First-principles data

We ran WC on niobium dioxide [#12] (+1.5% isotropic strain within the (001) plane) (remark: doubtful: the average over energy may be far from the value at the Fermi level itself, and can even change the other way) and found that its density of states within about 0.4 eV of the Fermi level is 0.333 states/eV per atom.
We ran HSE06@PBE on ordered Cd0.5Zn0.5Te [#31] (+1% isotropic strain within the (001) plane) and found that its computed smallest direct gap is 1.592 eV.
We ran PBEsol on wurtz-stannite MgCu2SiSe4 and found that its computed band gap is 0.9 eV.
We ran PBEsol on InGa3Se3S [P3m1] (-1% biaxial strain in the (0001) plane) and found that its hole mass (harmonic mean over directions) is 0.245 m_e.
We ran PET-MAD-S 1.6 (machine-learned potential) on intermetallic Li2InPb [#225] (+3% isotropic strain within the (001) plane) and found that its energy relative to the unstrained cell is 4.145 meV/atom and its mean in-plane stress, positive in tension is 1.092 GPa.
When yttrium gallium indium nitride (YGa2InN4) [#119] is calculated with PBEsol (remark: doubtful: the gap is so narrow that the bands may be inverted), the hole mass (harmonic mean over directions) is 0.152 m_e.
We ran PBE on HfSi4C5 [#156] (lattice parameters set to GeSi4C5 values) and found that its mean distance to the nearest neighbour is 1.880 Å and its mean distance from the Hf site to its 4 nearest neighbours is 2.073 Å.
We ran PBEsol on magnesium cadmium gallium oxide (MgCdGa4O8) [#216] (remark: doubtful) and found that its hole mass (harmonic mean over directions) is 3.070 m_e.
When GeSi5 [#156] is calculated with PBEsol, the volume is 21 Å³ per atom.
We ran PBEsol on cesium zinc chloride (Cs4ZnCl6) [#229] (under 1.5 GPa) and found that its volume is 36 Å³ per atom.
We ran r2SCAN on hafnium tin oxide (HfSnO4) [#123] (under 8 GPa) and found that its change in volume is -2.938 %.
When NbAs2 [C2/m] is calculated with PET-OMat-S+D3(BJ) (machine-learned potential), the volume is 18 Å³ per atom. When it is measured, the volume is 18.01 Å³/atom (295 K, diffraction).
When NaH2AlCO5 [Imma] (-2% uniaxial strain along [001]) is calculated with PBEsol (remark: doubtful), the hole mass (harmonic mean over directions) is 3.663 m_e.
When TaNbP2 [Imm2] (-1.6% biaxial strain in the (001) plane) is calculated with PBE, the volume is 16 Å³ per atom.
We ran r²SCAN+D3(BJ) on cadmium gallium lead oxide (CdGa2PbO6) [#164] and found that its density of states within about 0.2 eV of the Fermi level is 0.297 states/eV per atom.
We ran PBEsol on ordered ZnS0.5Se0.5 [#156] (+2% isotropic strain within the (0001) plane) and found that its energy relative to the unstrained cell is 6.650 meV/atom and its mean in-plane stress, positive in tension is 2.661 GPa.